DFT results

With PBE+D3(BJ), we obtain for Mg2PI in R3m (at the lattice parameters of Mg2PBr) a theoretical band gap of 1.32 eV.
Calculations on GaInSc2O6 in P-6m2 with DFT (LDA) yield a theoretical band gap of 2.42 eV.
Calculations on ordered PbS0.5Se0.5 in R-3m with r2SCAN+rVV10 yield a theoretical band gap of 0.70 eV. When PbS0.5Se0.5 (alloy, Fm-3m) is measured, the band gap is 0.33 eV (300 K).
With DFT-PBEsol, we obtain for Ga2SrAs2 in P21/c ((001) biaxial strain, ε = -1%) a theoretical band gap of 0.90 eV.
Calculations on ordered Zr0.5Ti0.5O2 in Cmmm (uniaxial strain ε = +1.5% along [001]) with DFT-HSE06 yield a theoretical band gap of 3.58 eV. Measurements on unstrained Zr0.5Ti0.5O2 (alloy, Pbcn) find a band gap of 3.65 eV (diffuse reflectance at room temperature).
With DFT (LDA), we obtain for ZnO (sheared by +3% between the [11-20] and [0001] axes) a theoretical band gap of 0.77 eV. When unstrained ZnO (P63mc) is measured, the band gap is 3.2 eV (300 K).
Calculations on a freestanding sheet of CdCaCl4 (uniaxially strained in-plane by +1.5%, normal to a shortest lattice vector) with DFT-r2SCAN yield a theoretical band gap of 4.68 eV.
With PW91, we obtain for ScLaBr4Cl2 in Pm (uniaxial strain ε = -1.5% along [001]) (remark: doubtful: the cell may not be fully relaxed) a theoretical band gap of 2.37 eV.
Calculations on V4SrCs2O12 in P4/mmm (at 6 GPa) with DFT-HSE06 yield a theoretical band gap of 4.16 eV.
With HSE06@PBE, we obtain for GaB4N3As2 in Cm a theoretical band gap of 1.26 eV.
Calculations on GaNaSeTe in P-6m2 with r2SCAN+D3(BJ) yield a theoretical band gap of 0.00 eV.
With GW (G₀W₀@PBE), we obtain for CoLiO2 in P63mc a theoretical band gap of 1.92 eV.
With HSE06@PBE, we obtain for Ba3GeSe4 in Pm-3m (remark: doubtful: the k-mesh, or the interpolation on it, may be too coarse) a theoretical band gap of 1.51 eV.
Calculations on WGa3In3O12 in R3 with DFT-PBE yield a theoretical band gap of 2.23 eV.
Calculations on AuSbS2 in C2/c (at the lattice parameters of AgSbS2) with DFT-HSE06 yield a theoretical band gap of 1.61 eV.
Calculations on TlLuPI in R3m (-3.6% equibiaxial strain in (0001), other strain components zero) with PBE+D3(BJ) yield a theoretical band gap of 1.63 eV.
Calculations on Mo6Ti in Fmmm with LDA (VWN) yield a theoretical band gap of 0.00 eV.
With WC, we obtain for NbYO4 in Cmmm a theoretical band gap of 2.24 eV. In the lab, NbYO4 (C2/c) shows a band gap of 4.4 eV (transmittance).
With DFT-HSE06, we obtain for 2H-SnS2 (ε = +1% along [1-100], all other strain components zero) a theoretical band gap of 1.84 eV. Measurements on SnS2 (P-3m1) find a band gap of 2.1 eV (n-type).
Calculations on ordered Sc0.5Ga0.5N in P3m1 (at 5 GPa) with TASK yield a theoretical band gap of 3.44 eV.
With DFT-PBE, we obtain for Pt3S2Se4 in Cm (ε = +2% along [001], all other strain components zero) a theoretical band gap of 0.00 eV.
With PBE0, we obtain for hexagonal YPO4 in P6222 a theoretical band gap of 8.07 eV. Experiment gives YPO4 (I41/amd) an optical gap of 8.55 eV (powder, 7 K, exciton peak in VUV luminescence excitation spectrum).
With HSE06@PBE, we obtain for CaCsI2Br in Pmmm ((001) biaxial strain, ε = +1%) a theoretical band gap of 4.71 eV.
Calculations on AlGaIn2O6 in P-6m2 (uniaxial strain ε = +1.6% along [0001]) with HSE06@PBE yield a theoretical band gap of 3.39 eV.
Calculations on a sheet of TiCl3 with DFT-r2SCAN yield a theoretical band gap of 0.34 eV.
Calculations on Ga2YBN4 in Pm with DFT-r2SCAN yield a theoretical band gap of 1.72 eV.
Calculations on cubic perovskite RuBaO3 in Pm-3m (at the lattice parameters of BaFeO3) with RPBE yield a theoretical band gap of 0.00 eV.
Calculations on Pd2Ag3LiH4 in Amm2 with DFT-PBE yield a theoretical band gap of 0.00 eV.
With DFT-HSE06, we obtain for Hf2Rb2O5 in P4/mmm a theoretical band gap of 3.35 eV.
With PBE0@PBE, we obtain for AlLuO3 in R3m ((0001) biaxial strain, ε = -1%) a theoretical band gap of 6.27 eV.
Calculations on NbTaK2S6 in Fm-3m with revTPSS yield a theoretical band gap of 0.00 eV.
With DFT-PBEsol, we obtain for LiAsF6 in R-3 (sheared by +1.12% between the [11-20] and [1-100] axes) a theoretical band gap of 5.01 eV.